Computed values

## AlB<sub>2</sub>P<sub>2</sub>As in I-4m2, #119
PET-OMAD-S+D3(BJ) (machine-learned potential) results
shear modulus (VRH average): 72.05 GPa
Young's modulus (Voigt–Reuss–Hill average): 181.5 GPa
c<sub>11</sub>: 226.7 GPa
c<sub>12</sub>: 48.40 GPa
c<sub>13</sub>: 87.25 GPa
c<sub>33</sub>: 240.6 GPa

## V<sub>5</sub>S<sub>8</sub> in C2/m, #12, substitutional gold impurity at the vanadium site (site 1 of 3), 1 out of 10
DFT (r2SCAN) results
DOS near E<sub>F</sub> (about ±0.4 eV): 0.446 states/eV per atom
spin polarization near E<sub>F</sub>: 76.54 %
total spin magnetic moment of the cell: 14.5 μ_B
largest atomic spin magnetic moment: 1.883 μ_B

## CaMgGe in P4/nmm
DFT (PBEsol) results
c<sub>44</sub>: 34.15 GPa
polycrystalline Poisson's ratio ν (Hill average): 0.221
v<sub>L</sub> (polycrystal): 5.322 km/s
polycrystalline transverse sound velocity: 3.186 km/s
Debye temperature from elastic constants: 368.1 K

## Y<sub>2</sub>CoNiB<sub>2</sub>N<sub>2</sub> in P-4m2, #115, neutral cobalt-on-nickel antisite, pure-element reservoirs, 32-atom supercell
MACE-MPA-0 (machine-learned potential) results
defect formation enthalpy ΔH<sub>f</sub>: -0.18 eV

## A15 Ti3Ir in Pm-3n, Pd substituting for Ti, 1 in 24
DFT (r2SCAN) results
unit-cell parameter a: 4.989 angstrom
average distance from the dopant site to its 14 nearest neighbors: 2.894 angstrom
relative change in volume per atom: -0.420 %

## Ti<sub>5</sub>NbC<sub>2</sub>N<sub>4</sub> in P3m1, #156, neutral carbon monovacancy (site 2 of 2), 48 atoms/cell
DFT (PBEsol) results
DOS near E<sub>F</sub> (about ±0.4 eV): 0.358 states/eV per atom

## AuGaSe<sub>2</sub>(010) slab in Pna2<sub>1</sub>, #33, d<sub>slab</sub> = 8.5 Å
PET-OMAD-S+D3(BJ) (machine-learned potential) results
surface formation energy: 0.44 J m⁻²

## AgAlTeSe in I2<sub>1</sub>2<sub>1</sub>2<sub>1</sub>, #24
DFT (r2SCAN) results
directional harmonic mean hole mass ⟨1/m<sub>h</sub>*⟩⁻¹: 0.369 m0
shear modulus (VRH average): 17.16 GPa
Young's modulus (Voigt–Reuss–Hill average): 46.39 GPa
excess enthalpy over a mechanical mixture of P-4m2 AgAlSe<sub>2</sub> and P-4m2 AgAlTe<sub>2</sub>: 8.105 meV atom⁻¹
polycrystalline Poisson's ratio ν (Hill average): 0.351
v<sub>L</sub> (polycrystal): 3.808 km/s

## Na<sub>2</sub>In<sub>2</sub>GeSe<sub>6</sub> in Cc, #9, neutral sodium-on-indium antisite (site 2 of 2), pure-element reservoirs, 44-atom supercell
DFT (PBEsol) results
defect formation enthalpy ΔH<sub>f</sub>: 2.03 eV

## GdCoSi3 in I4mm, Ni substituting for Si (5-fold site), 1 in 15
DFT (PBEsol) results
DOS near E<sub>F</sub> (about ±0.4 eV): 0.379 states/eV per atom
spin polarization near E<sub>F</sub>: -12.06 %
total spin magnetic moment of the cell: 34.49 μ_B
largest atomic spin magnetic moment: 6.939 μ_B

## WMoPt<sub>2</sub> in P4/mmm, #123
r2SCAN+D3(BJ) results
DOS near E<sub>F</sub> (about ±0.4 eV): 0.724 states/eV per atom

## Mg<sub>4</sub>Zn<sub>2</sub>S<sub>4</sub>TeSe in Cm, #8
PET-MAD-S 1.6+D3(BJ) (machine-learned potential) results
B<sub>0</sub>: 59 GPa

## Sc6S2Se in C2/m
PET-MAD-S 1.6 (machine-learned potential) results
cell volume per atom: 19.7 Å^3/atom

## epsilon-InSe, substitutional tin impurity at the selenium site (site 1 of 2), 1 out of 16
optB88-vdW results
remark: doubtful: it includes the strain energy of another functional's geometry
substitution energy E<sub>sub</sub>: 2.46 eV

## L12 PdCu<sub>3</sub> in Pm-3m, #221, substitutional gold impurity at the palladium site, 1 out of 8
r2SCAN+SOC results
DOS near E<sub>F</sub> (about ±0.4 eV): 0.311 states/eV per atom

## Fe<sub>3</sub>Ni<sub>4</sub>(010) slab in Immm, #71, d<sub>slab</sub> = 8.8 Å
DFT (LDA) results
vacuum work function: 4.49 eV

## BiInMn<sub>2</sub>O<sub>6</sub> in R3, #146
r2SCAN+rVV10 results
largest atomic spin magnetic moment: 3.961 μ_B

## TaNb<sub>3</sub>W<sub>4</sub> in Pmmm, #47, substitutional molybdenum impurity at the tungsten site (next to 8 Nb), Mo doping level: 25%
hybrid DFT (HSE06) results
DOS near E<sub>F</sub> (about ±0.4 eV): 0.617 states/eV per atom

## LaAg<sub>9</sub>Zn<sub>3</sub> in P-1, #2, neutral zinc-on-silver antisite (14-fold site), pure-element reservoirs, 26-atom supercell
vdW-DF-cx results
remark: doubtful: it includes the strain energy of another functional's geometry
defect formation enthalpy ΔH<sub>f</sub>: 0.08 eV

## LaCrCl<sub>3</sub>F<sub>3</sub> in Fmm2, #42
PBEsol+U results
largest atomic spin magnetic moment: 2.928 μ_B

## pyrochlore La<sub>2</sub>Sn<sub>2</sub>O<sub>7</sub>
MVS results
computed widest gap in the density of states around E<sub>F</sub>: 4.084 eV
computed E<sub>LUMO</sub> − E<sub>HOMO</sub>: 4.084 eV
expt.: band gap = 4.3 eV (pyrochlore)

## Zr2VPdN in P4/mmm, C substituting for N, 1 in 6
HISS results
spin polarization near E<sub>F</sub>: -7.83 %
largest atomic spin magnetic moment: 2.053 μ_B

## Ba<sub>2</sub>CaWO<sub>6</sub>(110) slab in Fm-3m, #225, d<sub>slab</sub> = 5.9 Å
DFT (r2SCAN) results
surface formation energy: 1.03 J m⁻²

## CsCl-type NpTe(110) slab, d<sub>slab</sub> = 10.4 Å
DFT (PBEsol) results
DOS near E<sub>F</sub> (about ±0.2 eV): 3.416 states/eV per atom
spin polarization near E<sub>F</sub>: 91.61 %
largest atomic spin magnetic moment: 4.169 μ_B

## IrCo2Ni2Al5 in P4mm
DFT (r2SCAN) results
computed band gap: 0.00 eV

## MoReS<sub>3</sub>Se in P2/m, #10, two-dimensional crystal, thickness of 3 layers
HSE06+D3(BJ) results
computed band gap: 0.00 eV

## Zr<sub>2</sub>N(10-10) slab in P-3m1, #164, d<sub>slab</sub> = 8.5 Å
DFT (r2SCAN) results
nearest-neighbor distance averaged over all atoms: 2.217 angstrom
slab thickness between the outermost nuclei: 7.146 angstrom
min. internuclear distance: 2.129 angstrom

## Pb<sub>3</sub>SeTe<sub>2</sub>(100) slab in Pmmn, #59, d<sub>slab</sub> = 8.9 Å
HSE03 results
electron affinity: 3.67 eV

## AgNCO in Cmcm, #63
HSE06+D3(BJ) results
computed widest gap in the density of states around E<sub>F</sub>: 3.335 eV
computed E<sub>LUMO</sub> − E<sub>HOMO</sub>: 3.335 eV
expt.: optical gap = 4.0 eV (optical)

## ScIn<sub>3</sub>Ga<sub>4</sub>N<sub>8</sub> in Pm, #6, substitutional carbon impurity at the nitrogen site (site 8 of 8), 1 out of 16
DFT (r2SCAN) results
unit-cell parameter a: 5.853 angstrom
lattice parameter b: 3.359 angstrom
c lattice constant: 10.85 angstrom
average distance from the dopant site to its 4 nearest neighbors: 2.051 angstrom
relative change in volume per atom: 0.515 %

## Ti<sub>4</sub>AuC<sub>2</sub>As in P-6m2, #187, neutral carbon monovacancy, 32 atoms/cell
r2SCAN+SOC results
DOS near E<sub>F</sub> (about ±0.4 eV): 0.630 states/eV per atom

## YRuCu in C2/m, #12, substitutional titanium impurity at the yttrium site, 1 out of 12
r2SCAN+SOC results
remark: doubtful: it includes the strain energy of another functional's geometry
substitution energy E<sub>sub</sub>: 0.81 eV